According to r2SCAN shifted to the HSE06 gap, trigonal ordered Rb1.5K0.5BeF4 (space group P-3m1, trigonal) has a direct absorption edge (α = 1 μm⁻¹) of 9.27 eV, a calculated offset of the absorption onset above the band gap of 0.57 eV, a direct absorption edge (α = 10 μm⁻¹) of 10.04 eV, a direct optical absorption coefficient α at λ = 589 nm of 0.00 per μm and a theoretical maximum power conversion efficiency of a 0.5 μm thick solar cell from direct absorption of 0.0 %.

At the DFT-r2SCAN level, rhombohedral K3Ir2O6 (space group R-3, rhombohedral) shows a C15 of -0.9 GPa.

At the DFT-r2SCAN level, monoclinic LaNiCu11 (space group C2/m, monoclinic) shows a Bader volume averaged over La sites of 19.6 Å^3, a Bader volume averaged over Ni sites of 12.4 Å^3 and a Bader volume averaged over Cu sites of 12.7 Å^3.

At the DFT-HSE06 level, monoclinic Y2PdGeSi (space group C2/m, monoclinic) shows a magnitude of the largest Y magnetic moment within atomic spheres of 0.15 μB.

At the DFT-HSE06 level, monoclinic BiSbO3 (space group C2/c, monoclinic) shows a calculated minimum direct band gap of 3.07 eV, a calculated band gap in the presence of spin-orbit coupling of 2.56 eV and a calculated SOC-corrected minimum direct gap of 2.56 eV.

At the DFT-r2SCAN level, orthorhombic ScMoMn (space group Imma, orthorhombic) shows a net magnetic moment μ of 0.00 Bohr magnetons per atom.

At the r2SCAN+rVV10 level, rhombohedral Tl3Ho3US8 (space group R-3m, rhombohedral) shows a total magnetization excluding 4f moments of 0.00 μB per formula unit.

At the r2SCAN+rVV10 level, Tl2CdUS4 (space group P2/m) shows a μ0M of 0.12 T.

In experiments on W0.5Mo0.5Se2 (monolayer, P63/mmc), the optical gap is 1.65 eV (monolayer, 12 K, photoluminescence). In experiments on W0.5Mo0.5Se2 (alloy, P63/mmc), the smallest direct gap is 1.56 eV (optical absorption at room temperature). According to GW (G0W0 from r2SCAN), trigonal ordered W0.5Mo0.5Se2 (space group P-3m1, trigonal) has a calculated minimum direct band gap of 1.68 eV, a QP renormalization factor Z_VBM of 0.76, a quasiparticle weight at the conduction band minimum of 0.76, a calculated band gap in the presence of spin-orbit coupling of 1.27 eV and a calculated SOC-corrected minimum direct gap of 1.47 eV.

According to r2SCAN+rVV10, monoclinic C20H22N2O10S2Zn (space group C2/m, monoclinic) has an electron DOS mass mde of 10 m0, an effective conduction band density of states (300 K) of 8.3e+20 cm⁻³, a CB1–CB2 separation of 0.19 eV, a mh* of 6.0 m0, a valence-band density-of-states effective mass of 6.1 m0 and a 300 K effective density of valence-band states NV of 3.8e+20 cm⁻³.

At the DFT-r2SCAN level, trigonal Nb3Mn8Ir (space group P3m1, trigonal) shows a density of states at the Fermi level of 0.71 per eV per atom.

According to DFT-r2SCAN, hexagonal Zr6InBi2 (space group P-62m, hexagonal) (remark: metallic, and in good metals electrons carry most of the heat) has a Pugh's ductility index (B/G) of 2.33, a longitudinal acoustic velocity of 4.44 km/s, a vt of 2.32 km/s, a Debye sound velocity vD of 2.59 km/s, a Debye temperature TD of 269 K and a minimum phonon thermal conductivity of 0.61 W/m·K.